InPdPtY [P-3m1]
functional: GGA-PBEsol
density of states within about 0.4 eV of the Fermi level: 0.522 states/eV per atom

Sr3In2P4 [Pnnm], Tl substituting for In, 12.5% Tl
functional: GGA-PBEsol
calculated widest gap near the Fermi level: 0.466 eV
calculated gap between filled and empty levels: 0.466 eV

(100) Cu2Ge2U surface [I4/mmm], 4.0 Å thick
functional: GGA-PBEsol
surface energy: 1.7 J/m2

(11-20) AlAs4In3 surface [P3m1], 4.2 Å thick
functional: HISS
electron affinity: 3.4 eV

HfS3 [P21/m]
functional: HSE
calculated widest gap near the Fermi level: 1.971 eV
calculated gap between filled and empty levels: 1.971 eV
measured: band gap 2.45 eV (monoclinic P2_1/m, single crystal, UV-VIS absorption)

(110) AlTa5W4 surface [P4/mmm], 4.6 Å thick
functional: HSE
work function: 4.9 eV

(001) Al2Ru surface [I4/mmm], 12.6 Å thick
functional: r²SCAN
mean distance to the nearest neighbour: 2.574 Å
distance between the film's outermost nuclei: 11.02 Å
shortest distance between two atoms: 2.561 Å

ScAuCuGa [F-43m], (110) surface, 8.9 Å film
functional: EV93
density of states within about 0.2 eV of the Fermi level: 0.458 states/eV per atom

HfSe6Ti2 [P-31m], ultrathin sheet, 2 layers thick
functional: rVV10
cleavage energy: 0.4 J/m2

GeKRbZn [Amm2]
functional: GGA-PBEsol
elastic Debye temperature: 159.5 K

AlMg4Pt5 [P4/mmm], Mg_Pt^0 center (site 1 of 3), pure-element reservoirs, 40-atom supercell
functional: BEEF-vdW
remark: doubtful: it includes the strain energy of another functional's geometry
formation energy: 1.8 eV

NiAg2Cu5 [Pmmm], Pt substituting for Cu (next to 2 Ag and 10 Cu), 1 in 20
functional: r²SCAN
substitution energy: -0.9 eV

Co8RhTa3 [P2/m]
functional: DFT-LDA
density of states within about 0.4 eV of the Fermi level: 1.080 states/eV per atom

As4Ba2Fe2OTi2 [Fmmm], P_As center (next to 4 Ti), site fraction 1/12
functional: PET-MAD-S 1.6 (machine-learned potential)
substitution energy: -0.1 eV

Al3GaInSb5 [Cm]
functional: r²SCAN
mean electron effective mass: 0.16 m_e

Li2ZnSnS4 [Pc], Au substituting for Zn, 12.5% Au
functional: B1WC
calculated widest gap near the Fermi level: 1.786 eV
calculated gap between filled and empty levels: 1.181 eV
net spin moment of the cell: 1 μB
largest spin moment on one atom: 0.284 μB
measured: undoped Li2ZnSnS4 (Pc): band gap 2.87 eV (powder, diffuse reflectance)

(11-20) SbSc2Te surface [R-3m], 4.1 Å thick
functional: DFT-LDA
density of states within about 0.2 eV of the Fermi level: 0.891 states/eV per atom

IrPtSn4Sr2 [Amm2]
functional: GGA-PBEsol
bulk modulus: 66 GPa

S2Se2SnW [Cm], ultrathin sheet, 1L
functional: r²SCAN+rVV10
mean distance to the nearest neighbour: 2.485 Å
height between the outermost atoms: 3.216 Å
lattice constant a: 3.371 Å
lattice constant b: 6.463 Å

Ba5Sb4 [P2_1/c], Pb_Sb center (7-fold site), site fraction 1/16
functional: r²SCAN
substitution energy: 1.9 eV

Rh6SnW [P4/mmm], Ta_W center, site fraction 1/4
functional: HSE
density of states within about 0.4 eV of the Fermi level: 0.410 states/eV per atom

CuGeHf2, film, in (010) orientation,, thickness: approx. 8 Å, indexing: ordered cell, substitution: Au for outermost Cu
functional: GGA-PBEsol
work function: 4.2 eV

AsGa3PSb [P-4m2]
functional: B3PW91
calculated widest gap near the Fermi level: 1.242 eV
calculated gap between filled and empty levels: 1.242 eV

(110) Pd3V2 surface [Cmcm], 8.9 Å thick
functional: MEAM (force field)
surface energy: 2.3 J/m2